Computed values

formula, space group, system, measured, method, cell volume per atom [Å³/atom]
Li2TaNbO6, R3, R3 order with 54% unlike pairs, -, MACE-MPA-0 (machine-learned potential), 12.6
MgSiN2, "R-3m, no. 166", -, -, PBEsol, 8.4
ilmenite-type MnSnO3, -, -, volume 12.02 Å³/atom (diffraction), rigid-ion Morse (force field), 12.2
InGa5As6, "Cm, no. 8", -, -, PBEsol, 23.6
InNbC2, P63mc, -, -, PBE, 15.6
In3GaSe4, "P3m1, no. 156", -, -, PET-OMat-S+D3(BJ) (machine-learned potential), 28.2
Ge3Sn3N8, Cc, -, -, PBE, 14.9
NbWCN, "Pmm2, no. 25", "(010) biaxial strain, ε = -1.5%", -, r2SCAN, 10.5
corundum-type In2O3, "R-3c, no. 167", -, volume 12.61 Å³/atom (diffraction), r2SCAN, 12.8
Ge3Si2C, "P3m1, no. 156", "(11-20) biaxial strain, ε = +1%", -, PBEsol, 18.5
ScVNbO6, "P-1, no. 2", -, -, PBE+U, 11.1
HfZrSi2O8, "I-4m2, no. 119", "(001) biaxial strain, ε = +1.5%", -, LDA, 10.8
W3MoS8, "P-6m2, no. 187", "(0001) biaxial strain, ε = -1.2%", -, PET-OMat-S+D3(BJ) (machine-learned potential), 17.3
theta-Ni2Si, "P6_3/mmc, no. 194", -, volume 10.51 Å³/atom (diffraction), PBEsol, 10.6
Ca2RhVO6, "P4/mmm, no. 123", -, -, SevenNet-0 (machine-learned potential), 11.8
Pd5Ge2, R-3m, -, -, PBEsol, 15.0
Chevrel-phase NaMo6Se8, -, -, "volume 20.66 Å³/atom (300 K, diffraction)", PET-OMat-S (machine-learned potential), 21.6
AuAg3, "P6_3/mmc, no. 194", -, -, PET-OMat-S (machine-learned potential), 17.9
HgZn3Se4, P3m1, -, -, Stillinger-Weber (force field), 24.0
MnS, "P6_3/mmc, no. 194", -, MnS (F-43m): volume 21.95 Å³/atom (diffraction), PBEsol, 13.5
Re2MoO9, "I4/mmm, no. 139", ordered I4/mmm structure with 56% unlike-atom pairs, -, PBE, 13.6
Al3InN4, "P-43m, no. 215", P = 4.5 GPa, -, PBE, 11.5
IrNi3Si8, "R-3m, no. 166", -, -, PBE, 14.0
CdZnTe2, "P-4m2, no. 115", "(110) biaxial strain, ε = +2.4%", -, PBEsol, 31.4